{"compound": "AlCu intermetallic", "space_group": "Pm3̄m, cubic", "method": "SCAN", "volume per atom [Å^3/atom]": 12.6, "measured": "AlCu (C2/m): volume = 14.03 Å³/atom (diffraction)"}
{"compound": "strontium ruthenium arsenide (SrRu₂As₂)", "space_group": "I4/mmm, tetragonal", "system": "-3% strain applied along the [100] axis", "method": "LDA", "volume per atom [Å^3/atom]": 18.6}